Computed values

PET-OMat-S+D3(BJ) (machine-learned potential) gives CrP2 (P-6m2) (remark: without LO-TO splitting) a highest-frequency Γ mode without LO–TO splitting of 549 cm^-1.
PBEsol+U gives VLiCdO4 (Cmcm) (at 5 GPa) a volume of 11.8 Å^3/atom.
r²SCAN gives Ga3AlLa2Ca2Si4 (Cm) a ρ_calc of 4.389 g cm⁻³, a mean nearest-neighbour distance of 2.659 Å, a unit-cell edge length a of 19.33 Å, a unit-cell parameter b of 4.145 Å, a c lattice constant of 7.182 Å and a β angle of the conventional unit cell of 111.8 °.
r²SCAN predicts that NiCu2Sn4 (C2/m) (+2% uniaxial strain along [001]) (remark: without LO-TO splitting) has a highest-frequency Γ mode without LO–TO splitting of 225 cm^-1.
PBEsol gives NaZnSb (P63/mmc) a Debye temperature from elastic constants of 234.3 K.
MACE-MPA-0 (machine-learned potential) gives La6N4SeS (C2/m) a lowest zone-center optical phonon frequency (negative if imaginary) of 67.07 cm^-1.
HSE06 gives B33 TiNi (-1% biaxial strain in the (001) plane) a calculated energy gap of 0.00 eV. In experiments on unstrained TiNi (phase not stated), the band gap is 0 eV (metallic, no gap).
r²SCAN gives RbKS5 (Cm) a volume of 31.1 Å^3/atom.
rVV10 gives gallium(III) selenide (C2/m) a formation energy of -0.46 eV/atom. In experiments on Ga2Se3 (phase not stated), the formation enthalpy is -406 kJ/mol (298 K, emf cell).
PBEsol predicts that α-vanadium pentoxide (remark: without LO-TO splitting) has a highest-frequency Γ mode without LO–TO splitting of 1032 cm^-1. As measured, V2O5 (Pmmn) has a highest zone-centre phonon of 992 cm⁻¹ (Raman spectroscopy).
PBEsol predicts that Ag3CuCl4 (I-42m) has a me* of 0.20 m_e.
PBEsol predicts that Zn4HgSe2Te3 (R3m) (+2.4% uniaxial strain along [11-20], other dimensions held) has a lowest zone-center optical phonon frequency (negative if imaginary) of 20.47 cm^-1.
SevenNet-l3i5 (machine-learned potential) gives barium metatantalate (P-31m) (remark: without LO-TO splitting) a highest-frequency Γ mode without LO–TO splitting of 732 cm^-1.
r²SCAN+SOC predicts that CuBa2O3 (Immm) (+1.5% biaxial strain in the (001) plane) has a DOS near EF (about ±0.2 eV) of 0.115 states/eV per atom.
revTPSS gives Au3Hf2Mg (P4/mmm) a DOS near EF (about ±0.2 eV) of 0.749 states/eV per atom.
GW (G₀W₀@HSE06) predicts that GaInAg2Te4 (I-4) has a calculated energy gap of 1.34 eV. Experiment gives AgGa0.5In0.5Te2 (alloy, I-42d) a band gap of 1.12 eV (film, 295 K, optical absorption edge).